{"formula": "ZnGa2Se4", "case": "sheet", "xc": "r²SCAN", "ionization potential [eV]": 5.0}
{"formula": "Al1 N2 Y1", "sg": "P3m1", "xc": "PET-OMat-S (machine-learned potential)", "formation energy [eV per atom]": -1.3}
{"formula": "delta′-NbN", "sg": "P63/mmc", "xc": "RPBE", "remark": "doubtful", "mean Fermi velocity [10⁵ m/s]": 4.241}
{"formula": "La1 O6 Rb1 Ti2", "sg": "P4/mmm", "xc": "RPBE", "formation energy [eV per atom]": -3.0}
{"formula": "NaCl-type SnAs", "xc": "r2SCAN+rVV10", "mean Fermi velocity [10⁵ m/s]": 14.85}
{"formula": "Al1 As3 In2", "sg": "P3m1", "xc": "LDA", "shear modulus (Hill average) [GPa]": 32.03, "Young's modulus (Hill average) [GPa]": 82.32, "elastic constant C11 [GPa]": 112.4, "elastic constant C12 [GPa]": 42.28, "elastic constant C13 [GPa]": 35.71}
{"formula": "Gd2 O10 Rb2 Ti3", "sg": "I4/mmm", "xc": "PBE+U", "formation energy [eV per atom]": -3.3}
{"formula": "Al1 Ni1", "sg": "P213", "case": "lattice fixed to that of PtAl", "xc": "EAM (force field)", "remark": "without LO-TO splitting", "highest zone-center phonon frequency [cm⁻¹]": 273}
{"formula": "Br1 Ca1 Cl1", "sg": "P2/m", "xc": "PBEsol", "mean electronic relative permittivity": 3.065, "long-wavelength refractive index (mean over directions)": 1.751}
{"formula": "Pt1 S2", "sg": "P-3m1", "case": "+2% (0001) biaxial strain", "experimental value": "unstrained Pt1 S2 (P-3m1): volume 18.26 Å³/atom (diffraction)", "xc": "GFN1-xTB (tight binding)", "volume [Å³ per atom]": 16}
{"formula": "Sr2RhO4", "sg": "I4/mmm", "xc": "PBE", "net magnetic moment [μB per atom]": 0.1}
{"formula": "WMoN2", "sg": "Pmm2", "xc": "PBE", "lowest optical phonon at the zone centre (negative if imaginary) [cm⁻¹]": 97.49}